Simulation summary

MgHg2Te3 (space group I-4m2); PBE; ΔEf: -0.41 eV per atom
fcc Ir (space group Fm-3m); PBEsol; elastic modulus C44: 282.9 GPa; Poisson's ratio (Voigt–Reuss–Hill average): 0.241; vL (polycrystal): 5.591 km/s; shear sound speed (polycrystalline): 3.267 km/s; θD^el: 446.9 K [observed: C44 256 GPa (single crystal, 300 K), Poisson's ratio 0.26, longitudinal speed of sound 5380 m/s (fcc, 293 K), transverse speed of sound 3050 m/s (fcc), Debye temperature 420 K (calorimetric, fit of specific heat)]